PBE+rVV10L run on SiSn (F-43m), neutral Li interstitial, 32-atom cell, Sn-rich (remark: doubtful: it includes the strain energy of another functional's geometry) finished: energy of formation = 0.15 eV
HSE06 run on B₃BiAsSb (#156), (11-20) facet, t_film = 3.7 Å finished: calculated energy band gap = 1.71 eV
rev-vdW-DF2 run on SnGeBi₄Te₈ (#12) finished: conduction-band effective mass = 0.12 m0
PET-MAD-S 1.6 (machine-learned potential) run on Bi₂Sc₃InSb₂Te₁₂, 2D form finished: enthalpy of mixing from the two-dimensional end members BiIn₂SbTe₆ and BiSc₂SbTe₆ of the same structure type = 1.576 meV/atom
r2SCAN+rVV10 run on NbRh (#123) (remark: doubtful: it includes the strain energy of another functional's geometry) finished: ΔEf = -0.46 eV per atom
optB88-vdW run on lead selenide (#63) (remark: doubtful) finished: directional harmonic mean hole mass ⟨1/mh*⟩⁻¹ = 0.231 m0; vs experimental value: PbSe (halite, Fm-3m): hole mass 0.34 m_e
PBE run on NbWTe₃S, 2D form (remark: doubtful) finished: work function Φ = 4.62 eV
revPBE+D3(BJ) run on ordered SbCl₁.₅I₁.₅ (#157), 2D form, 2 layers thick (remark: doubtful) finished: EA = 4.79 eV
PBEsol run on anti-NiAs-type niobium nitride, (10-10) facet, t_film = 7.7 Å finished: surface energy per unit area = 2.52 J m-2
vdW-DF2 run on KCaCO3F (P-6m2), (11-20) surface, 12.9 Å film finished: ionization energy = 5.92 eV
rev-vdW-DF2 run on La₂HgPbSi₂ (#44), (0 1 0) facet, t_film = 9.1 Å finished: density of states within about 0.2 eV of the Fermi energy = 0.442 states/eV per atom
PBEsol run on In4AlP2As3 (C2) finished: calculated minimum vertical band gap = 0.435 eV
LDA run on ScZnGaO4 (R3m), neutral O vacancy (next to 1 Ga and 3 Sc), 28-atom cell finished: avg. 1NN radial relaxation around the defect (+ outward, − inward) = -0.134 Å, largest host-atom relaxation distance = 0.942 Å
HSE06@PBE run on antimony trisulfide (#166), 2D form, number of layers: 1 finished: EA = 4.86 eV
PBE run on ordered In₀.₅Ga₀.₅Sb (#156), (11-20) facet, t_film = 8.9 Å finished: EA = 3.60 eV
PBE run on In₂AlP₃ (#164), V_P× (next to 6 In), vs. pure elements, 24 atoms/cell finished: energy of formation = -0.16 eV
r2SCAN run on Ti₂Ta₂NbVSi₁₂ (#5) finished: mean V–neighbor distance (10 nearest neighbors) = 2.636 Å, mean Nb–neighbor distance (10 nearest neighbors) = 2.690 Å
LDA run on indium antimonide-I, (1 1 0) facet, t_film = 7.0 Å finished: ionization energy = 4.83 eV; vs experimental value: ionisation energy 4.77 eV (single crystal, (110) face, photoelectric threshold)
CHGNet 0.3.0+D3(BJ) (machine-learned potential) run on 4H-tin diselenide finished: cell volume per atom = 24.6 Å^3/atom; vs experimental value: SnSe2 (P-3m1): volume 25.64 Å³/atom (diffraction)
r2SCAN+rVV10 run on Mg₂ZnCd₅O₈ (#8) finished: conduction-band effective mass = 0.18 m0
PBE+D3 run on ordered AlP₀.₇₅As₀.₂₅ (#160), (11-20) facet, t_film = 9.8 Å finished: ionization energy = 5.72 eV
LDA run on Al₅GaN₄P₂ (#157) finished: ΔEf = -0.95 eV per atom
LDA run on γ-indium monoselenide, 2D form, 2 layers thick (remark: doubtful) finished: directional harmonic mean hole mass ⟨1/mh*⟩⁻¹ = 2.209 m0
r2SCAN run on SiGe₅C₆ (#157), P_C (site 2 of 3), 1 out of 18 finished: ΔE_sub = 2.54 eV